PET-MAD-S 1.6+D3(BJ) (machine-learned potential) gives ScCsRb₂F₆ [I4/m] (+2.4% biaxial strain in the (110) plane, other dimensions held) a total energy per atom referenced to zero strain of 6.357 meV atom⁻¹ and a ⟨σ∥⟩ (tension positive) of 1.995 GPa.
DFT (PBEsol) gives ordered In₀.₅Al₀.₅P [P4̄m2] (-0.5% uniaxial strain along [001]) an atomic volume of 22.7 A^3/atom.
GFN1-xTB (tight binding) predicts that a sheet of WMoS4 has a lowest q = 0 optical phonon frequency ν_opt (minus sign if imaginary) of 116.3 cm-1.
DFT (PBEsol) predicts that SrC₂N₂S₂ [C2/c] has an E_form of -0.47 eV per atom.
MS2 predicts that delta′-NbN [P63/mmc] has a DOS near EF (about ±0.2 eV) of 0.182 states/eV per atom.
SevenNet-l3i5 (machine-learned potential) gives ordered InGa₀.₅Al₀.₅Se₃ [R3] (+1.5% uniaxial strain along [0001]) a total energy per atom referenced to zero strain of 1.192 meV atom⁻¹ and a uniaxial normal stress (compression negative) of 1.057 GPa.
When Y2O3 (Ia-3) is measured, the formation enthalpy is -1905.3 kJ/mol (298 K). r2SCAN+rVV10 predicts that A-type yttrium sesquioxide [P3̄m1] (remark: doubtful: it includes the strain energy of another functional's geometry) has an E_form of -3.94 eV per atom.
When PbO (P4/nmm) is measured, the volume is 19.64 Å³/atom (2 K, diffraction). PBEsol+D3(BJ) predicts that alpha-PbO [P4/nmm] has an atomic volume of 18.5 A^3/atom.